orthorhombic-I HfO2 (space group Pbca), -0.8% biaxial strain in the (001) plane; HSE06@PBE; computed smallest direct gap 5.865 eV; vs observed: unstrained HfO2 (monoclinic, P21/c): smallest direct gap 5.61 eV (powder, 300 K, diffuse reflectance)
GeSi$_{2}$O$_{6}$ (space group #5), +0.5% isotropic strain within the (001) plane; HSE06@PBE; computed smallest direct gap 6.670 eV
ZrHfSnSrO$_{6}$ (space group #160); HSE06@PBE; computed smallest direct gap 4.851 eV
AlInO$_{3}$ (space group #9); WC; computed smallest direct gap 2.188 eV